Simulation summary

crystal & space group & case & method & remark & result & experiment \\
\hline
omega-phase zirconium & - & - & GGA-PBEsol & - & mean atomic volume 22 Å³ per atom & Zr (Im-3m): volume 23.72 Å³/atom (diffraction) \\
Janus PtSSe & P3m1 & - & PBE+D3(BJ) & - & density ρ 9.219 g/cm^3; average nearest-neighbor distance ⟨d$_{NN}$⟩ 2.450 Å; cell length a 3.678 Å; c-axis length 4.707 Å; mean distance between the platinum site and the 6 closest atoms 2.462 Å & - \\
CNb$_2$Si & #166 & - & GGA-PBE & - & mean atomic volume 14 Å³ per atom & - \\
Hf3ZrO8 & I-42m & +1.2% biaxial strain in the (100) plane & PET-OMAD-S (machine-learned potential) & - & mean atomic volume 11 Å³ per atom & - \\
SeTe$_2$Zn$_3$ & #156 & - & AM05 & - & θ$_D$ from the mean sound velocity 238.0 K & - \\
IrNb$_2$O$_8$Ru & #65 & - & GGA-PBE & - & cell length a 6.589 Å; b lattice parameter 6.673 Å; c-axis length 6.261 Å; density ρ 7.323 g/cm^3; average nearest-neighbor distance ⟨d$_{NN}$⟩ 2.018 Å; shortest bond length from O to its first coordination sphere 2.005 Å & - \\
CuSn & #191 & biaxially strained by -1.2% in the (0001) plane & r2SCAN+rVV10 & - & DOS within ~0.2 eV of E$_F$ 0.395 states/eV per atom; strain energy E$_s$ 1.902 meV/atom; half-trace of the in-plane stress tensor (compression negative) -0.933 GPa & - \\
Ga$_2$In$_2$PSb$_3$ & #38 & biaxially strained by +1.6% in the (001) plane & PBE+D3 & - & calculated E$_g$ 0.0 eV & - \\
Ag$_2$AsBiK$_4$ & #38 & biaxially strained by +3% in the (001) plane & GGA-PBEsol & without LO-TO splitting & maximum zone-center phonon frequency (no LO-TO splitting) 214 cm^-1 & - \\
MgZrAgTl & F-43m & - & GGA-PBE & - & formation energy from the elements 0.0 eV atom⁻¹ & - \\
Bi$_2$Cr$_2$Cs$_2$O$_7$ & #12 & - & PBE+U & - & net magnetization 0.0 Bohr magnetons per atom & - \\
indium monotelluride & - & two-dimensional (2D) nanosheet, in-plane strain: +2%, biaxial & GLLB-SC & - & m$_e$* 0.16 m₀ & - \\
Ge$_2$Mg$_4$N$_8$SiSn & #1 & - & mBJ & - & calculated E$_g$^dir 3.740 eV & - \\
bismuth telluride & #166 & biaxially strained by +1% in the (0001) plane & PBE+D3(BJ) & - & strain energy E$_s$ 1.126 meV/atom; half-trace of the in-plane stress tensor (compression negative) 0.613 GPa & - \\
TlAlAs2 & P4/mmm & - & GGA-PBEsol & - & mean atomic volume 21 Å³ per atom & - \\
PbS$_5$Sn$_4$ & #139 & +2% uniaxial strain parallel to [001] & GGA-PBEsol & - & cell length a 4.074 Å; c-axis length 29.45 Å; density ρ 5.725 g/cm^3; average nearest-neighbor distance ⟨d$_{NN}$⟩ 2.861 Å; shortest bond length from S to its first coordination sphere 2.850 Å; longest S–neighbour distance in the first coordination sphere 3.030 Å & unstrained PbS5Sn4 (montesite): density 5.66 g/cm³ (natural, massive; species status uncertain) \\
ordered PbTe$_{0.5}$S$_{0.5}$ & #166 & +1% uniaxial strain parallel to [11$\bar{2}$0] & GGA-PBE & - & calculated E$_g$^dir 0.569 eV & - \\
Sb4SSe3I4 & Pm & - & PBEsol+D3(BJ) & - & calculated E$_g$^dir 1.322 eV & - \\
BrGaInSb & #156 & - & rev-vdW-DF2 & - & cell length a 3.790 Å; c-axis length 20.62 Å; density ρ 4.999 g/cm^3; average nearest-neighbor distance ⟨d$_{NN}$⟩ 2.794 Å & - \\
L10 FeNi & - & -1.6% uniaxial strain parallel to [001] & SevenNet-0 (machine-learned potential) & without LO-TO splitting & maximum zone-center phonon frequency (no LO-TO splitting) 286 cm^-1 & - \\
antimony sulfobromide & #62 & - & PBE+D3(BJ) & - & cell length a 8.181 Å; b lattice parameter 3.930 Å; c-axis length 9.724 Å; density ρ 4.966 g/cm^3; average nearest-neighbor distance ⟨d$_{NN}$⟩ 2.656 Å; shortest bond length from Sb to its first coordination sphere 2.513 Å & a = 8.26, b = 3.97, c = 9.79 Å (diffraction, on the paper's own axes), density 4.94 g/cm³ (298 K, X-ray) \\
Si$_4$Ti$_3$W & #25 & P = 8 GPa & r²SCAN & - & cell length a 2.928 Å; b lattice parameter 8.084 Å; c-axis length 4.755 Å; density ρ 6.488 g/cm^3; average nearest-neighbor distance ⟨d$_{NN}$⟩ 2.590 Å; shortest bond length from W to its first coordination sphere 2.575 Å & - \\
magnesium metagermanate & #148 & using the MgSnO$_3$ cell parameters & GGA-PBE & - & VRH shear modulus G 50.08 GPa; polycrystalline Young's modulus (Hill) 122.7 GPa; elastic tensor component C$_{11}$ 184.6 GPa; elastic tensor component C$_{12}$ 62.91 GPa; elastic tensor component C$_{13}$ 7.65 GPa & - \\
MnO$_8$RuSr$_4$ & #65 & - & PBE+U & - & net magnetization 0.1 Bohr magnetons per atom & - \\
NbS$_4$W & #187 & +2.25% [1$\bar{1}$00]/[11$\bar{2}$0] shear strain & PBE+D3(BJ) & - & calculated E$_g$ 0.0 eV & - \\
rhombohedral BiAlO3 & R3c & +5.4% shear strain between [0001] and [1-100] & HSE06@PBE & - & calculated E$_g$ 4.0 eV & - \\
Ni$_4$Pd$_3$Si & #6 & spin-polarized, FM & r²SCAN & - & DOS within ~0.2 eV of E$_F$ 0.971 states/eV per atom; near-E$_F$ spin polarization -54.14 %; highest spin magnetic moment among all atomic sites 0.722 Bohr magnetons & - \\
InAs & P4/nmm & - & DFT-LDA & doubtful & DOS within ~0.2 eV of E$_F$ 0.213 states/eV per atom & - \\
S$_2$TaTe$_2$W & #156 & - & r2SCAN+rVV10 & - & N(E$_F$) 0.715 states/eV per atom & - \\
ordered Sn$_{0.5}$Ge$_{0.5}$ & #166 & biaxially strained by +2% in the (0001) plane & revTPSS & - & calculated E$_g$ 0.0 eV & - \\
Mg$_3$SeTe$_2$ & #164 & - & GGA-PBEsol & without LO-TO splitting & maximum zone-center phonon frequency (no LO-TO splitting) 290 cm^-1 & - \\
HfO$_6$Pb$_2$Zr & #225 & - & MACE-MPA-0 (machine-learned potential) & - & frequency of the lowest Γ-point optical mode (negative values denote imaginary frequencies) -167.5 cm^-1 & - \\